Calculations on RuNiSi4 (R-3m, no. 166) with r²SCAN yield an atomic volume of 14 Å^3/atom. Calculations on Ga2PAs (Cm) with PET-OMat-S (machine-learned potential) yield an atomic volume of 22 Å^3/atom. Calculations on Ni8GeSi7 (Pm, no. 6) (uniaxial [100] strain of +3%) with r²SCAN yield an atomic volume of 12 Å^3/atom. With r²SCAN+D4, we obtain for spinel ZnIn2O4 (Fd-3m) an atomic volume of 13 Å^3/atom. With GGA-PBEsol, we obtain for CsCl-type LiAu (Pm-3m) (remark: doubtful) an atomic volume of 14 Å^3/atom. Calculations on WNb3S7Se (P3m1, no. 156) (biaxial ε∥ = +1%, (0001) plane) with GFN1-xTB (tight binding) yield an atomic volume of 17 Å^3/atom. With PET-OMAD-S (machine-learned potential), we obtain for delafossite CuRhO2 (R-3m, no. 166) (uniaxial [1-100] strain of +0.8%) an atomic volume of 12 Å^3/atom. In experiments on unstrained CuRhO2 (R-3m), the volume is 11.71 Å³/atom (diffraction). Calculations on TaMoS3Se (P3m1, no. 156) with PBE+D3(BJ) yield an atomic volume of 19 Å^3/atom.